{"formula": "Ga5P3Sb2", "sg": "Imm2", "xc": "r2SCAN+D3(BJ)-ATM", "theoretical direct band gap [eV]": 0.612}
{"formula": "CuPtTa", "sg": "P-6m2", "xc": "r2SCAN+rVV10", "V/N [Å³/atom]": 14.6}
{"formula": "Cd4MgTe2S3", "sg": "Cm", "xc": "PET-OMat-S (machine-learned potential)", "bulk modulus B0 [GPa]": 44}
{"formula": "TiMoS2Te2", "sg": "P3m1", "case": "+3% shear strain between [11-20] and [0001]", "xc": "SCAN+rVV10", "average DOS within approximately ±0.2 eV of the Fermi level [states/eV per atom]": 0.246, "total energy per atom referenced to zero strain [meV per atom]": -0.101, "shearing stress [GPa]": 0.304}
{"formula": "Ba2BiNbO6", "sg": "C2/m", "case": "+1.6% uniaxial strain along [001], other dimensions held", "xc": "GW (G₀W₀@r2SCAN)", "theoretical direct band gap [eV]": 3.003, "observed": "Ba2BiNbO6 (double perovskite, R-3): smallest direct gap = 3.24 eV (film, UV-vis transmission and reflection)"}
{"formula": "Y2GeSi2", "sg": "Immm", "xc": "GGA-PBEsol", "polycrystalline longitudinal sound velocity [km s⁻¹]": 5.646, "transverse sound velocity vt of the polycrystalline aggregate [km s⁻¹]": 3.347, "θD from the mean sound velocity [K]": 406.4}
{"formula": "L12 TaCo3", "sg": "Pm-3m", "case": "+2.4% biaxial strain in the (111) plane, other dimensions held", "xc": "LAK", "average DOS within approximately ±0.2 eV of the Fermi level [states/eV per atom]": 0.675, "average band velocity magnitude at EF [10⁵ m/s]": 2.707, "total energy per atom referenced to zero strain [meV per atom]": 25.23, "half-trace of the in-plane stress tensor (compression negative) [GPa]": 13.02}
{"formula": "titanium ditelluride", "sg": "P63mc", "case": "+4.5% isotropic strain within the (0001) plane", "xc": "r2SCAN+D3(BJ)", "lattice strain perpendicular to the (0001) planes [%]": -3.138}
{"formula": "Al3NPAs", "sg": "Imm2", "case": "-2% isotropic strain within the (001) plane", "xc": "GGA-PBEsol", "V/N [Å³/atom]": 16.8}
{"formula": "AlTaZrC", "sg": "P-3m1", "xc": "PET-MAD-S 1.6 (machine-learned potential)", "V/N [Å³/atom]": 15.7}
{"formula": "Hf2Si2SeS", "sg": "P4mm", "xc": "PET-OMAD-S (machine-learned potential)", "V/N [Å³/atom]": 16.9}
{"formula": "InGeTe2", "sg": "R-3m", "case": "+3% isotropic strain within the (0001) plane", "xc": "r²SCAN", "V/N [Å³/atom]": 29.1}